Formula & Symmetry & System & Functional & Remark & Result & experiment \\
\hline
triclinic Ga6AlScO12 & #1 & +1.5% biaxial strain in (001), no Poisson relaxation & PET-MAD-S 1.6 (machine-learned potential) & - & strain-induced change in total energy 5.718 meV/atom; half-trace of the in-plane stress tensor (compression negative) 5.553 GPa & - \\
orthorhombic Ti3GeO8 & #65 & - & GGA-PBE & - & V/N 10.5 Å³ per atom & - \\
Al4TeSe2S & - & two-dimensional structure, uniaxially strained in-plane by +4%, normal to a shortest lattice vector & GGA-PBEsol & - & computed band gap 1.29 eV & - \\
GeSi11 & P-4m2 & +2.4% biaxial strain in the (001) plane & HSEsol & doubtful: the step to a band edge, which was taken from another method's bands, may not hold here & computed minimum vertical band gap 0.785 eV & - \\
Mo3Se2S4 & - & two-dimensional structure & GGA-PBE & - & unit-cell parameter a 5.587 Å; average distance from each atom to its closest neighbor 2.440 Å; vertical height h between the lowest and highest atoms 3.450 Å & - \\
rhombohedral Ti2WV2C5 & #166 & - & MACE-MPA-0 (machine-learned potential) & - & lowest zone-centre optic mode frequency (negative when imaginary) 88.11 cm⁻¹ & - \\
monoclinic ordered Ga0.75Al0.25As & #6 & - & PET-MAD-S 1.6 (machine-learned potential) & - & V/N 22.9 Å³ per atom & - \\
tetragonal Sn2Mn5ScC2 & #139 & ε_biax = -0.75% in the (110) plane & GGA-PBE & - & spin polarisation of the electronic states near the Fermi level -33.28 %; largest atomic spin magnetic moment 2.774 μ_B; strain-induced change in total energy 0.540 meV/atom; half-trace of the in-plane stress tensor (compression negative) -1.031 GPa & - \\
cubic NiTi2 & #227 & under an applied pressure of 3 GPa & GGA-PBEsol & - & computed band gap 0.00 eV & - \\
tetragonal ordered AlP0.6As0.4 & #119 & - & GGA-PBEsol & doubtful & average electron effective mass 0.32 m_0 & - \\
trigonal BiCs3SbBr9 & #156 & -2.4% uniaxial deformation along [1-100] & GGA-PBE & - & harmonic average of the effective mass of holes over crystal directions 1.269 m_0; strain-induced change in total energy 0.874 meV/atom; σ (uniaxial, tension positive) -0.279 GPa & - \\
hexagonal AgNi & #187 & - & EAM (force field) & - & lowest zone-centre optic mode frequency (negative when imaginary) 94.99 cm⁻¹ & - \\
1T-SnSe2 & #164 & under an applied pressure of 4 GPa & PBE+D3(BJ) & - & V/N 23.3 Å³ per atom & SnSe2 (P-3m1) at ambient pressure: volume 25.64 Å³/atom (diffraction) \\
MgZn3O4 & P-4m2 & +1.5% uniaxial strain along [110] & MACE-MPA-0 (machine-learned potential) & - & lowest zone-centre optic mode frequency (negative when imaginary) 103.0 cm⁻¹ & - \\
hexagonal ordered W0.5Mo0.5O2 & #187 & - & PBE+D3(BJ) & - & lowest zone-centre optic mode frequency (negative when imaginary) 26.66 cm⁻¹ & - \\
3R-WS2 & #160 & - & GFN1-xTB (tight binding) & - & V/N 16.9 Å³ per atom & volume 17.74 Å³/atom (diffraction) \\
monoclinic SnMoS4 & #10 & - & r²SCAN+rVV10 & - & ΔEf -0.58 eV/atom & - \\
hexagonal HfSiC2 & #186 & ε_biax = -0.8% in the (0001) plane & GGA-PBEsol & - & V/N 12.9 Å³ per atom & - \\
Al4AsSb3 & P-4m2 & - & DFT-LDA & - & harmonic average of the effective mass of holes over crystal directions 0.150 m_0 & - \\
monoclinic ordered Hf0.25Zr0.75O2 & #15 & - & GGA-PBE & - & average electron effective mass 0.86 m_0 & - \\
tetragonal PbMgS2 & #123 & - & HSEsol & - & computed band gap 0.00 eV & - \\
C15 V2Ta & #227 & - & SCAN & - & density of electronic states g(E) within roughly 0.2 eV on either side of the Fermi level 1.286 states/eV per atom & - \\
tetragonal Ni6FeMn & #123 & ε_biax = +2.4% in the (110) plane & MEAM (force field) & - & V/N 11.6 Å³ per atom & - \\
tetragonal AlCuNiRu & #99 & +1% uniaxial deformation along [001] & SevenNet-0 (machine-learned potential) & doubtful: it relaxed to a cell whose proportions differ from the given one's by over 8% & strain-induced change in total energy 0.214 meV/atom; σ (uniaxial, tension positive) 0.554 GPa & - \\
trigonal Pt3VSe8 & #164 & +1% uniaxial deformation along [1-100] & optB86b-vdW & - & density of electronic states g(E) within roughly 0.4 eV on either side of the Fermi level 0.390 states/eV per atom; spin polarisation of the electronic states near the Fermi level 41.52 %; largest atomic spin magnetic moment 1.618 μ_B & - \\
trigonal ordered In0.5Al0.5N & #156 & -4.5% uniaxial deformation along [0001] & GGA-PBEsol & - & avg. transverse strain εT 1.339 % & - \\
orthorhombic ordered Ge0.5Si0.5O2 & #65 & ε_biax = +1.5% in the (001) plane & PET-OMat-S (machine-learned potential) & - & V/N 9.1 Å³ per atom & - \\
trigonal Pb2SbI & #156 & - & GGA-PBEsol & - & lowest zone-centre optic mode frequency (negative when imaginary) 50.07 cm⁻¹ & - \\
monoclinic InScAl2N4 & #10 & +2.4% uniaxial deformation along [001] & SCAN & - & strain-induced change in total energy 7.005 meV/atom; σ (uniaxial, tension positive) 9.485 GPa & - \\
alpha-SnSe & Pnma & +1.5% uniaxial strain along [100], other dimensions held & optB88-vdW & doubtful: the k-points may have missed a band edge, or a crossing of bands & computed band gap 0.63 eV & unstrained SnSe (orthorhombic, Pnma): band gap 0.9 eV \\
SnGeSiO6 & P2 & - & GGA-PBEsol & - & ΔEf -1.93 eV/atom & - \\
tetragonal ordered Mg0.4Zn0.6O & #119 & - & MACE-MPA-0+D3(BJ) (machine-learned potential) & - & V/N 12.0 Å³ per atom & - \\